Computed values

1. monoclinic B$_3$AlP$_3$Sb (space group #8): DFT-PBEsol (remark: without LO-TO splitting) maximum zone-center phonon frequency (no LO-TO splitting) 741 cm⁻¹
2. In3AsSb2 (space group P3m1), on the lattice of In3PSb2: PET-MAD-S 1.6 (machine-learned potential) min. optical phonon freq. at Γ (imag. as negative) 32.36 cm⁻¹
3. tetragonal SrAgPtSi$_2$ (space group #119): DFT-PBEsol ρλ figure of merit for basal-plane transport 13.94 10⁻¹⁶ Ω m², ρ$_0$ × λ (∥ c) 11.56 10⁻¹⁶ Ω m², Poisson's ratio ν$_H$ in the Hill approximation 0.296, longitudinal sound velocity v$_l$ (polycrystalline) 4.635 km/s, aggregate shear-wave velocity V$_S$ 2.493 km/s, Debye temperature Θ$_D$ from the average sound velocity 312.3 K
4. 2H-GaP, +2.4% biaxial strain in the (10-10) plane: DFT (LDA) volume per atom 20.7 Å3/atom; vs observed: unstrained GaP (F-43m): volume 20.24 Å³/atom (diffraction)
5. YMn2Ge2 (space group I4/mmm, tetragonal): HISS (remark: without LO-TO splitting) maximum zone-center phonon frequency (no LO-TO splitting) 257 cm⁻¹
6. hexagonal Sc$_2$MoB$_6$ (space group #191): PET-OMAD-S (machine-learned potential) min. optical phonon freq. at Γ (imag. as negative) 245.6 cm⁻¹
7. rhombohedral Pb$_8$SSe$_3$Te$_4$ (space group #166): DFT-r2SCAN volume per atom 31.7 Å3/atom
8. monoclinic Au$_2$CdSnS$_3$Te (space group #8): BEEF-vdW electronic density of states near the Fermi level (within about 0.2 eV) 0.099 states/eV per atom
9. beta-Sn$_3$N$_4$: DFT (LDA) (remark: doubtful: it includes the strain energy of another functional's geometry) formation energy from the elements 0.04 eV/atom
10. tetragonal KGaSnS$_4$ (space group #82), +0.75% biaxial strain in the (001) plane: DFT (LDA) volume per atom 26.4 Å3/atom
11. Al3GaSnSb2Te (space group Cm): DFT-HSE06 mixing energy relative to Ga$_4$SnSb$_2$Te and Al$_4$SnSb$_2$Te in the I$\bar{4}$2m structure 0.449 meV atom⁻¹
12. tetragonal CdSnSe$_2$ (space group #123): DFT-PBEsol longitudinal sound velocity v$_l$ (polycrystalline) 3.881 km/s, aggregate shear-wave velocity V$_S$ 2.053 km/s, Debye temperature Θ$_D$ from the average sound velocity 236.1 K